hexagonal Al3CuEr3Si2 (P-62m, no. 189) by LDA -> density 7.34 g/cm³, energy above competing phases -32 meV/atom, states at Fermi level 0.42 per eV per atom
tetragonal AgCeAs2 (P4/nmm, no. 129) by r2SCAN+rVV10 (remark: the magnetic order is undecided) -> largest atomic moment 0.76 μB, magnetisation 0.10 T, size of the spin polarisation at Fermi level 87 % [experiment: AgCeAs2 (orthorhombic HfCuSi2 derivative, Pbcm): ordered moment 1 μB (powder, for Ce, neutron diffraction); AgCeAs2 (orthorhombic ordered variant of HfCuSi2 type, Pbcm): saturation moment per atom 0.3 μB (single crystal, in a saturating field, 2 K, isothermal magnetisation)]